Formula, Space group, System, Functional, Remark, Result, experimental value
Ge4MoO11, P-1, -, PBEsol, -, magnetic moment per atom 0.00 μ_B/atom, -
CuAlSi2As4, Pc, -, r2SCAN, -, elastic shear modulus 49 GPa; Young's modulus 123 GPa, -
WB2S4, P-3m1, -, r2SCAN+rVV10, -, V/N 15.6 Å³ per atom, -
Sr6Tl2Ga9Al6Ge31, R3, -, r2SCAN, -, magnetic moment per atom 0.00 μ_B/atom, -
BeAlSiO3N, P63/m, -, r2SCAN, -, elastic shear modulus 93 GPa; Young's modulus 240 GPa, -
ScMg3Si4, Pmm2, -, r2SCAN, -, calculated band gap 0.00 eV, -
TaVO5, Pnma, -, r2SCAN, -, V/N 16.4 Å³ per atom, volume 16.19 Å³/atom (diffraction)
AuAlTe2, I-42d, "temperature: 600, bands: hse06, carriers: holes, doping: 19", strained cells' stresses (r2SCAN+rVV10), -, longitudinal elastic constant supplied to AMSET 86 GPa, -
Sc3Ni2Si7, Cmmm, -, PBEsol, -, formation energy per atom -0.69 eV/atom, -
BaGa3AlThN6, P1, compare: mixture, PBEsol against the same mixture relaxed again, -, energy above the competing phase assemblage at the GGA-PBEsol level 97 meV/atom, -
ZnAlON, Pmc21, -, HSE06, -, V/N 11.1 Å³ per atom, -
Zn4CoS5, I-4, -, r2SCAN, -, compression modulus 78 GPa, -
Sr6PbFe4O10Br4Cl2, P-4m2, -, "HSE06 with spin-orbit coupling where it matters, at 300 K", without spin-orbit coupling, hole density-of-states effective mass (HSE06) 0.87 m0, -
FeTi6SbO16, P2, -, r2SCAN+U, -, compression modulus 225 GPa, -
ThAu2Sn, Fm-3m, (111) facet, r2SCAN, -, surface energy γ 0.93 J/m², -
NbGe2, Cmcm, -, r2SCAN, -, D_calc 7.86 g/cc; decomposition energy ΔE_d (compound minus competing phases) 148 meV/atom; cohesive energy 4.90 eV/atom; D(E_F) 0.51 per eV per atom, "NbGe2 (CrSi2 type, P6222): density 8.295 g/cm³ (X-ray density)"
GaAl3N4, P-43m, -, HSE06, -, calculated band gap 4.63 eV, "Al0.75Ga0.25N (alloy, wurtzite, P63mc): band gap 5.25 eV (film, 300 K, deep-UV photoluminescence)"
Ba2AuP, Fm-3m, (111) facet, r2SCAN+rVV10, -, IP 3.16 eV, -
Ta2O3Cl3, P4/mmm, "gap: G0W0, wavelength: 589, thickness: 500", "r2SCAN with independent particles and G0W0's gap, where absorption reaches 1 per μm", "by direct transitions alone, 0.10 eV above the indirect gap", absorption onset (α = 1 μm⁻¹) 2.74 eV, -
beryllium silicon nitride (BeSiN2), Pca21, -, r2SCAN+rVV10, -, compression modulus 239 GPa, -
Fe4CoNi, C2/m, -, r2SCAN, -, calculated band gap 0.00 eV, -
Sc18CO6N11, Pmm2, -, r2SCAN, -, compression modulus 203 GPa, -
InSiAsSe, R3m, -, r2SCAN+rVV10, -, magnetic moment per atom 0.00 μ_B/atom, -
Al3Si9O3N13, Pm, -, r2SCAN, -, calculated smallest direct gap 3.64 eV, -
Hg2BeTe3, Cc, "gap: HSE06, wavelength: 225, period: 100, width: 30, height: 150", "r2SCAN with the gap of HSE06, with independent particles", -, real part of the film's complex refractive index at 225 nm 2.40; film k at 225 nm 1.81, -
AcGaN2, P212121, -, r2SCAN, -, elastic shear modulus 49 GPa; Young's modulus 130 GPa, -
behierite (tantalum orthoborate), -, temperature: 300, HSE06, -, "lattice thermal conductivity along the most conductive direction at 300 K from the Boltzmann transport equation with HSE06 55.82 W m-1 K-1; κ_L,avg (300 K, isotopically pure, BTE, HSE06) 48.64 W m-1 K-1; τ_4ph⁻¹/τ_tot⁻¹ for heat-carrying phonons at T = 300 K (HSE06, Boltzmann equation) 2.4 %; phonon mean-free-path at a normalised accumulated thermal conductivity of 0.5 at 300 K (Peierls–Boltzmann equation, HSE06) 200.0 nm; κ_lat (a axis, 300 K, HSE06 BTE) 44.79 W m-1 K-1; HSE06-BTE κ_l ∥ b at 300 K 44.79 W m-1 K-1", -
MoSiN4, P-6m2, -, G0W0 with spin-orbit coupling, -, calculated band gap 1.93 eV, -
CuBeO2, P42/mmc, temperature: 300, "Boltzmann equation in PET-OMat, on a structure that the potential relaxed and DFT didn't", -, "isotropic average of the lattice thermal conductivity κ_l at 300 K from MLP-based BTE calculations 58.18 W m-1 K-1; lattice thermal conductivity along the most conductive direction at 300 K from the Boltzmann transport equation with a machine-learned potential 66.07 W m-1 K-1; smallest principal value of the MLIP-based BTE lattice thermal conductivity tensor at 300 K 42.41 W m-1 K-1; lattice thermal conductivity anisotropy ratio κ_max/κ_min at 300 K (BTE, machine-learned potential) 1.56; mean lattice contribution to the thermal conductivity at 300 K with all elements monoisotopic (Boltzmann equation, machine-learnt potential) 61.21 W m-1 K-1; mean relative phonon linewidth at 300 K (BTE, machine-learning potential) 0.50 %", -
Si2Se3, C2, -, r2SCAN, -, D_calc 3.50 g/cc; decomposition energy ΔE_d (compound minus competing phases) 39 meV/atom; cohesive energy 3.82 eV/atom, -
Cu2O3, Fdd2, (311) surface, r2SCAN+U, may be polar, surface energy γ 0.87 J/m², -
ordered SiTe0.5S1.5, P2221, (010) facet, r2SCAN+rVV10, -, surface energy γ 0.66 J/m², -